Simulation summary

formula & space group & measured & functional & remark & magnetic moment [μB/atom] \\
\hline
Gd2Co7-type Y$_{2}$Ni$_{7}$ & - & net moment = 0.0622 μB/atom & r²SCAN & the magnetic order is undecided & 0.19 \\
NaGd4S5 & Immm & - & r²SCAN & - & 0.00 \\
LaRhSe3 & Pnma & - & r2SCAN+rVV10 & - & 0.00 \\
Rb2SeS2 & Cmc21 & - & r2SCAN+rVV10 & - & 0.00 \\
zinc hexafluorotitanate & R$\bar{3}$ & - & r2SCAN+U+rVV10 & - & 0.00 \\
Cd$_{3}$Ni$_{3}$Sb$_{4}$O$_{16}$ & P2$_{1}$/c & - & r2SCAN+U & the magnetic order is undecided & 0.08 \\
Y$_{3}$ScO$_{6}$ & R$\bar{3}$ & - & HSE06 & - & 0.00 \\
AgScW2O8 & C2/m & - & HSE06 & - & 0.00 \\
Nb6RhPd & Pm-3 & - & r²SCAN & - & 0.00 \\
BaZn$_{2}$(AsO$_{4}$)$_{2}$ & P2$_{1}$/c & - & r²SCAN & - & 0.00 \\
β-tellurium trioxide & - & - & HSE06 & - & 0.00 \\
Bi$_{3}$InS$_{6}$ & R3m & - & optB86b-vdW & - & 0.00 \\